First-principles data

## rock-salt NdTe, without spin polarization
r²SCAN results
volume per atom: 32.1 Å³ per atom
experimental value: NdTe (Fm-3m): volume = 30.69 Å³/atom (diffraction)

## Co4YB4 (P4_2/nmc)
r²SCAN results
volume per atom: 9.6 Å³ per atom

## Os7Sc4Ge6 (Im-3m)
r²SCAN results
volume per atom: 15.8 Å³ per atom

## K2HgSnSe4 (I-42m)
r²SCAN results
volume per atom: 29.1 Å³ per atom
experimental value: volume = 28.27 Å³/atom (diffraction)

## alpha-Zn2BaAs2 (Pnma)
r²SCAN+rVV10 results
volume per atom: 22.8 Å³ per atom
experimental value: volume = 23.19 Å³/atom (diffraction)

## AlCuSeS (Pmm2)
r²SCAN+rVV10 results
volume per atom: 19.7 Å³ per atom

## Zr5Sn3S (P63/mcm)
r²SCAN results
volume per atom: 21.1 Å³ per atom

## Pd2La3Ge2 (Immm)
r²SCAN results
volume per atom: 25.5 Å³ per atom

## BeGeP2 (I-42d)
r²SCAN results
volume per atom: 17.5 Å³ per atom

## ordered In1.5Al0.5F3 (Immm)
r²SCAN results
volume per atom: 17.8 Å³ per atom

## Cr5GeB2 (I4/mcm)
r²SCAN results
volume per atom: 10.9 Å³ per atom

## GeSeS (P21/c)
r²SCAN results
volume per atom: 27.5 Å³ per atom

## monoclinic Ag2Te
r²SCAN results
volume per atom: 23.1 Å³ per atom
experimental value: volume = 22.56 Å³/atom (297 K, diffraction)

## ordered Mg0.5Zn0.5O (Pna2_1)
HSE results
volume per atom: 11.9 Å³ per atom

## LaIr2Ga3 (Cmcm)
r²SCAN results
volume per atom: 18.3 Å³ per atom

## Heusler AlFeNi2
r²SCAN results
volume per atom: 11.6 Å³ per atom

## BeAg2SiS4 (Pc)
r²SCAN results
volume per atom: 19.2 Å³ per atom

## Ni3Ti-type Pd3Zr
r²SCAN results
volume per atom: 16.0 Å³ per atom
experimental value: volume = 15.74 Å³/atom (diffraction)

## Sn2Ni2La (P4/nmm)
r²SCAN results
volume per atom: 20.3 Å³ per atom

## MoVSc (Imma)
r²SCAN results
volume per atom: 17.7 Å³ per atom

## ordered Sr0.5Ca0.5H2 (Pnma)
r²SCAN results
volume per atom: 13.3 Å³ per atom

## ordered Mg0.5Zn0.5S (P-4m2)
r²SCAN+rVV10 results
volume per atom: 20.9 Å³ per atom

## tetragonal ZnP2
r²SCAN results
volume per atom: 19.6 Å³ per atom
experimental value: volume = 19.82 Å³/atom (diffraction)

## Ta2ZnSr3O9 (P-3m1)
r²SCAN results
volume per atom: 12.9 Å³ per atom